Calculated properties

PBEsol predicts that lead tin telluride (PbSn3Te4) (Cmmm, no. 65) has a volume of 31.7 Å³ per atom.

PET-MAD-S 1.6 (machine-learned potential) predicts that zinc tin bismuth arsenide (Zn2Sn2Bi3As) (C2, no. 5) has a G_VRH of 21.13 GPa, a Hill-averaged Young's modulus of 54.33 GPa, an ω_max(Γ) of the simulation cell of 220.3 cm^-1, a Hill-averaged Poisson ratio of 0.286, a longitudinal wave velocity of the polycrystalline aggregate of 3.189 km/s and a shear sound speed (polycrystalline) of 1.746 km/s.

r²SCAN-L predicts that Nb4InC2S (P-6m2, no. 187) has a volume of 14.9 Å³ per atom.

rVV10 gives Ta3TeS (Cmcm, no. 63) a formation energy of -0.42 eV atom⁻¹.

r²SCAN+SOC gives Cu2Sc2S3Te (C2) an electron effective mass m* of 0.58 m_e.

r2SCAN predicts that MgZn3Te3Se (Amm2, no. 38) (remark: doubtful) has an orientationally averaged electronic relative permittivity εr,∞ of 6.880 and a polarization-averaged long-wavelength refractive index of 2.623.

PBEsol gives HfTiCN (R3m, no. 160) (lattice fixed to that of VTiCN) a bulk resistivity at room temperature of 6.8 μΩ-cm.

PBEsol gives In3GaPSb3 (R3m, no. 160) (at 1.5 gigapascals) a D(E) averaged from about 0.2 eV below to about 0.2 eV above EF of 0.043 states/eV per atom.

r²SCAN+SOC predicts that CSi3Ge4 (P3m1, no. 156) has a formation energy of 0.29 eV atom⁻¹.

HSE06+BSE gives PbSiTeO6 (P312, no. 149) an EB of the lowest-lying direct exciton of 0.381 eV, a lowest bright exciton energy of 3.592 eV and a n(589 nm) with excitonic effects of 2.085.

HSE03 gives Sc4PSe3 (Pm-3m, no. 221) (under biaxial strain of -2% in the (111) plane) (remark: doubtful) a D(E) averaged from about 0.2 eV below to about 0.2 eV above EF of 0.469 states/eV per atom.

PBEsol predicts that LaScCu2O4 (P-3m1) has an electron effective mass m* of 0.99 m_e.

HSE06 predicts that La4Se5S (Pm, no. 6) has a min. optical phonon freq. at Γ (imag. as negative) of 54.93 cm^-1.

rVV10 predicts that trigonal FeGa2S4 has a lattice parameter a of 3.624 Å, a cell length c of 11.90 Å, a calculated density of 3.969 g/cm3 and an average nearest-neighbour interatomic distance of 2.303 Å. When FeGa2S4 (P-3m1) is measured, a = 3.654, c = 12.056 Å (diffraction).

PBEsol gives cadmium lead fluoride (CdPbF6) (R-3, no. 148) (under biaxial strain of -1.5% in the (0001) plane) an energy relative to the unstrained structure of 0.253 meV per atom and a direction-averaged in-plane stress σip (positive for tension) of -0.175 GPa.

PBEsol gives YLuZrP3 (Cmcm) (remark: doubtful: it relaxed to a cell whose proportions differ from the given one's by over 8%) a D(E) averaged from about 0.4 eV below to about 0.4 eV above EF of 0.267 states/eV per atom, a G_VRH of 74.86 GPa, a Hill-averaged Young's modulus of 183.2 GPa, an ω_max(Γ) of the simulation cell of 342.9 cm^-1, an enthalpy of mixing ΔH_mix from the I4/mmm end members Y2ZrP3 and Lu2ZrP3 of 3.854 meV per atom and a Hill-averaged Poisson ratio of 0.224.